First-principles data

PBEsol gives CaIrCoSi$_{2}$ (space group I$\bar{4}$m2) a ρ(300 K) of 12.3 micro-ohm cm.

HISS predicts that ordered PtS$_{0.5}$Se$_{0.5}$Te (space group R3m) has a calculated VBM–CBM gap of 0.00 eV.

r²SCAN gives ZrAl2 (space group P6/mmm) (remark: without LO-TO splitting) a highest-frequency Γ mode without LO–TO splitting of 414 cm-1.

rVV10 gives P2Te2S (space group R-3m) a K$_{0}$ of 40 GPa.

Experiment gives Sc2O3 (Ia-3) a band gap of 5.9 eV (single crystal). HSE06 gives Sc2O3 (space group R-3) a calculated VBM–CBM gap of 5.90 eV.

Experiment gives MgCl2 (R-3m) a refractive index of 1.59 (298 K). HSE06+BSE gives CdCl2-type MgCl$_{2}$ a binding energy of the lowest zero-momentum exciton of 0.623 eV, an energy of the lowest optically active exciton of 6.428 eV and an index of refraction at 589 nm (excitons included) of 1.827.

LDA predicts that Zr$_{3}$S$_{4}$Se$_{2}$ (space group C2/m) has a calculated direct band gap of 0.507 eV.

When Sc2S3 (orthorhombic, Fddd) is measured, the density is 2.96 g/cm³ (powder, x-ray diffraction). r2SCAN+D3(BJ) gives Sc2S3 (space group P-3m1) a unit-cell parameter a of 3.715 Å, a cell parameter along the c axis of 8.945 Å, a D$_{calc}$ of 2.890 g/cm³ and an average nearest-neighbor distance of 2.520 Å.

As measured, Cd0.6Zn0.4Te (alloy, F-43m) has a band gap of 1.84 eV (film, 4.5 K, exciton photoluminescence plus binding energy). PBEsol predicts that ordered Cd$_{0.6}$Zn$_{0.4}$Te (space group I$\bar{4}$m2) has a calculated direct band gap of 0.778 eV.

PBEsol gives LaRuSn3 (space group I4mm) a formation energy of -0.52 eV per atom.

LDA gives ZrPd$_{3}$Au$_{2}$ (space group Cmmm) (+2% biaxial strain in the (001) plane) an electronic density of states near the Fermi level (within about 0.2 eV) of 0.343 states/eV per atom.

HSE06+D3 predicts that ordered In$_{0.25}$Ga$_{0.75}$Te$_{0.75}$S$_{0.25}$ (space group P3m1) (-2% biaxial strain in the (0001) plane) has a volume per atom of 29.2 Å³/atom.

r²SCAN gives InGaO$_{3}$ (space group Pcca) (on the lattice of BiGaO3) (remark: without LO-TO splitting) a highest-frequency Γ mode without LO–TO splitting of 660 cm-1.

rMS-RPBEl predicts that LiTaRuGe (space group F$\bar{4}$3m) has a hole conductivity effective mass (directional harmonic mean) of 0.588 m0.

In experiments on NiB (Cmcm), the volume is 8.02 Å³/atom (diffraction). mBEEF predicts that NiB (space group P6$_{3}$/mmc) has a volume per atom of 8.3 Å³/atom.

LDA gives MgCdSe2 (space group P-4m2) (-2.4% biaxial strain in the (001) plane) a volume per atom of 26.5 Å³/atom.

HSE06 predicts that In4PAsSb2 (space group Pmm2) (+1% biaxial strain in the (001) plane, other dimensions held) has a calculated VBM–CBM gap of 0.26 eV.

HSE06 predicts that Mo$_{2}$Al (space group Cmcm) has a volume per atom of 15.2 Å³/atom.

PET-OMAD-S+D3(BJ) (machine-learned potential) predicts that Sr6SSe3Te2 (space group C2/m) has a volume per atom of 29.9 Å³/atom.

PET-MAD-S 1.6 (machine-learned potential) gives Mg$_{2}$AgPd$_{2}$Sn (space group C2/m) a highest zone-center phonon frequency of the computed cell of 263.1 cm-1 and a ΔH$_{mix}$ relative to Mg$_{2}$Pd$_{3}$Sn (P$\bar{3}$m1) and Mg$_{2}$Ag$_{3}$Sn (P$\bar{3}$m1) of 2.336 meV/atom.

HSE06 gives CdPbF6 (space group R-3) (-1.5% biaxial strain in the (0001) plane) (remark: doubtful: it relaxed to a cell whose proportions differ from the given one's by over 8%) a calculated direct band gap of 4.305 eV, a strain energy of 0.258 meV/atom and an average in-plane normal stress (+ tensile, − compressive) of -0.149 GPa.

evGW0@r2SCAN gives CsPbBr3 (space group R-3c) a calculated direct band gap of 3.354 eV.

PET-OMAD-S (machine-learned potential) gives Hf2C (space group Fd-3m) a polycrystalline longitudinal elastic wave velocity v$_{l}$ of 4.173 km/s, a transverse sound velocity v$_{t}$ of the polycrystalline aggregate of 2.250 km/s and a Debye temperature derived from elastic moduli of 295.6 K.

r²SCAN predicts that La$_{3}$O$_{4}$Br (space group P4/mmm) has a volume per atom of 20.1 Å³/atom.